wolframite-type nickel molybdate, -2.4% strain applied along the [100] axis; r2SCAN meta-GGA (remark: not the ground state; without LO-TO splitting); maximum zone-center phonon frequency (no LO-TO splitting) 847 cm^-1; vs measured: unstrained NiMoO4 (P2/c): highest zone-centre phonon = 852 cm⁻¹ (polycrystal, 295 K, Raman spectroscopy)